Simulation summary

compound  space group  case  theory  remark  result  experimental value
chalcopyrite CuAlTe2  -  (001) plane strained biaxially by -2.4%, remaining dimensions unchanged  PBEsol  -  lowest Γ-point phonon frequency excluding acoustic modes (imaginary reported as negative) 51.44 cm^-1  -
Al5InAs6  P-31m  -  PET-OMat-S (machine-learned potential)  without LO-TO splitting  top zone-centre optical mode 287 cm^-1  -
Rb4AuCl3  Cmmm  -  PBEsol  -  VRH shear modulus G 7.41 GPa; VRH-averaged elastic modulus E 19.07 GPa; ν (Hill average) 0.286; polycrystalline longitudinal elastic wave velocity v_l 2.594 km s⁻¹; S-wave velocity of the polycrystalline material 1.419 km s⁻¹  -
RbPbTlBr6  P312  (11-20) plane strained biaxially by +0.75%  r2SCAN  -  average electronic part of the relative permittivity 3.399; direction-averaged n(0) 1.844  -
CSi5  P3m1  -  GFN1-xTB (tight binding)  -  atomic volume 18.3 Å³ per atom  -
MnCoPtNi  Pmmm  (001) plane strained biaxially by -1.5%  r2SCAN  -  total magnetic moment per atom 1.70 μ_B/atom  -
Ga2Sc2AlN5  R3m  at 9 GPa  DD-r2SCANH  -  calculated electronic band gap 1.97 eV  -
Y2PtCu  Fm-3m  using the Y2PtAg cell parameters  PBEsol  -  DOS near E_F (about ±0.2 eV) 0.657 states/eV per atom; mean Fermi speed 5.322 10⁵ m/s  -
InGeGaTe3  I4mm  +2% biaxial strain in the (100) plane  PBEsol  doubtful: the average over energy may be far from the value at the Fermi level itself, and can even change the other way  DOS near E_F (about ±0.2 eV) 0.352 states/eV per atom  -
Mg2Hg2ZnS5  R3m  -  PBEsol  -  bulk modulus B_0 61 GPa  -
Ti4Ru  R-3m  -  PET-OMat-S (machine-learned potential)  -  bulk modulus B_0 132 GPa  -
Na2HgSiS4  I-42m  -  PET-OMat-S (machine-learned potential)  -  C44 5.09 GPa; ν (Hill average) 0.379; polycrystalline longitudinal elastic wave velocity v_l 3.869 km s⁻¹; S-wave velocity of the polycrystalline material 1.709 km s⁻¹; Θ_D (elastic) 196.1 K  -
AgMg2AlSe4  I-42m  -  PBEsol  -  direction-averaged n(0) 2.418; signed birefringence (n_ε − n_ω) -0.064  -
Ba4MgTe5  I4/mmm  -  r2SCAN  without LO-TO splitting  top zone-centre optical mode 189 cm^-1  -
Zr3Pt3GeSi2  Imm2  -  WC  doubtful: it includes the strain energy of another functional's geometry  formation enthalpy -1.05 eV atom⁻¹  -
MgGaBi  F-43m  -  PBEsol  -  atomic volume 26.2 Å³ per atom  -
Cs3RbLi2P2  Pm  +1.5% uniaxial deformation along [100]  PBEsol  -  lowest Γ-point phonon frequency excluding acoustic modes (imaginary reported as negative) 38.32 cm^-1  -
L10 NiFe  P4/mmm  +1.5% uniaxial strain along [100]  r2SCAN  -  total magnetic moment per atom 1.78 μ_B/atom  unstrained Fe0.5Ni0.5 (alloy, Fm-3m): saturation moment per atom 1.65 μB (magnetisation)
Ga3AlP3Sb  R3m  on the lattice of Ga3AlAs3Sb  PET-OMat-S (machine-learned potential)  -  lowest Γ-point phonon frequency excluding acoustic modes (imaginary reported as negative) 50.11 cm^-1  -
MgCd5S6  Cm  (010) plane strained biaxially by -3.6%, remaining dimensions unchanged  r2SCAN  -  E(ε) − E(0) 28.91 meV atom⁻¹; mean in-plane stress (negative in compression) -5.525 GPa  -
ZrPtAl  P63/mmc  -  r2SCAN+SOC  -  formation enthalpy -1.03 eV atom⁻¹  -
CoNi3Pd2  P3m1  on the lattice of CoNi3Cu2  PBEsol  -  DOS near E_F (about ±0.2 eV) 1.204 states/eV per atom; spin polarisation in the vicinity of the Fermi level -56.48 %; highest spin moment of any atom 1.659 Bohr magnetons  -
Mg3BN3  P4/mmm  (001) plane strained biaxially by +2%, remaining dimensions unchanged  TPSSh  -  calculated E_g^dir 1.011 eV  -
Cu2HgGeS2Te2  C2  +1% biaxial strain in the (010) plane  r2SCAN  -  E(ε) − E(0) 0.988 meV atom⁻¹; mean in-plane stress (negative in compression) 0.664 GPa  -